DFT results

[HSE06] nickelous oxide (No. 194): HSE06 mean altermagnetic band splitting = 0.097 eV
[r2SCAN+rVV10] AlC (No. 136): crystal density = 2.83 g/cm^3, energy relative to the most stable decomposition products = 328 meV per atom, cohesive energy E_c = 5.60 eV per atom
[r2SCAN+rVV10] BiMo₂O₇ (No. 11): crystal density = 6.28 g/cm^3, energy relative to the most stable decomposition products = 9 meV per atom, cohesive energy E_c = 5.42 eV per atom, density of states at the Fermi level = 0.13 per eV per atom
[r2SCAN+rVV10] Zr3O7 (P-1): calculated band gap E_g = 2.8 eV
[r2SCAN] alpha-rubidium azide (No. 140), spin-paired calculation: heat of formation = -0.2 eV per atom [experiment: RbN3 (I4/mcm): formation enthalpy = -0.4184 kJ/mol (298 K, tabulated standard enthalpy of formation)]
[r2SCAN+rVV10] YCu₅S₄ (No. 2): crystal density = 5.29 g/cm^3, energy relative to the most stable decomposition products = 55 meV per atom, cohesive energy E_c = 4.46 eV per atom
[PBEsol] Zr₆Co₂C₅N (No. 47): heat of formation = -0.9 eV per atom
[r2SCAN+U] Mn₂SiTeF₆ (No. 5): heat of formation = -2.6 eV per atom
[r2SCAN] RbAg(NO₃)F (010) (No. 34): surface energy = 0.2 J m⁻²
[r2SCAN+rVV10] AgBiRuO₄ (No. 62): V/N = 13 A^3/atom
[r2SCAN] SrAg₅Bi₃ (No. 1): heat of formation = -0.2 eV per atom
[r2SCAN+rVV10] germanium carbide (No. 166): V/N = 12 A^3/atom
[r2SCAN] Sr₃Au₂O₄ (No. 114): V/N = 19 A^3/atom
[r2SCAN+rVV10] CuHgSbSe₃ (No. 9): calculated band gap E_g = 0.7 eV
[r2SCAN] Ba₂Si(BF₄)₂F₆ (No. 1): heat of formation = -3.6 eV per atom
[r2SCAN+U+rVV10] Y₂BiNiO₆ (No. 1): heat of formation = -2.5 eV per atom
[r2SCAN] Sn₃Si (No. 2), spin-paired calculation: V/N = 31 A^3/atom
[HSE06] Hg₂ICl (No. 113): calculated minimum direct band gap = 1.41 eV, bandgap calculated with spin–orbit coupling (SOC) = 1.17 eV
[r2SCAN] PdTaBO₆ (No. 15): heat of formation = -2.0 eV per atom
[r2SCAN+DMFT at 600 K with a fixed double counting, paramagnetic] Ta2NbC3 (Immm): charge gap of the paramagnetic DMFT solution = 0.0 eV, DMFT mass enhancement = 1.03, Sommerfeld coefficient γ per formula unit from DMFT = 4.1 mJ/(mol K²), largest equal-time local moment along one axis in DMFT = 1.64 μ_B, largest persistent on-site moment along one axis in the paramagnetic DMFT solution = 0.08 μ_B
[r2SCAN+rVV10] Mg₅Se₃S₂ (No. 166): net magnetization = 0.0 μ_B/atom
[r2SCAN] HfSnSe₃ (No. 62): shear modulus of elasticity = 13 GPa, Young's modulus = 33 GPa
[r2SCAN+rVV10] Al2NbO5 (P21/c): heat of formation = -3.1 eV per atom
[r2SCAN] WMoN₄ (No. 5): maximum local magnetic moment = 0.87 μ_B, magnetisation μ_0M = 0.00 T, magnitude of the spin polarisation P at the Fermi energy = 2 %
[r2SCAN] CoGaAl (I4/mmm): heat of formation = -0.2 eV per atom
[r2SCAN+rVV10] MgGe2Bi2 (C2/m): crystal density = 6.98 g/cm^3, energy relative to the most stable decomposition products = 85 meV per atom, cohesive energy E_c = 3.03 eV per atom, density of states at the Fermi level = 0.20 per eV per atom
[r2SCAN+rVV10] Ga2TeSe2 (Cc): net magnetization = 0.0 μ_B/atom
[r2SCAN+rVV10] MoNi₃As₃ (No. 62): crystal density = 8.51 g/cm^3, energy relative to the most stable decomposition products = 104 meV per atom, cohesive energy E_c = 4.49 eV per atom, density of states at the Fermi level = 0.57 per eV per atom
[r2SCAN] strontium pernitride (No. 15): calculated band gap E_g = 0.0 eV
[r2SCAN] SmAgUO₅ (No. 14): heat of formation = -2.9 eV per atom
[r2SCAN] NbIn₅Al (No. 123): heat of formation = 0.2 eV per atom
[r2SCAN] Co₂Ni₆Cu₂H₅ (No. 65): crystal density = 8.13 g/cm^3, energy relative to the most stable decomposition products = 31 meV per atom, cohesive energy E_c = 3.77 eV per atom, density of states at the Fermi level = 0.44 per eV per atom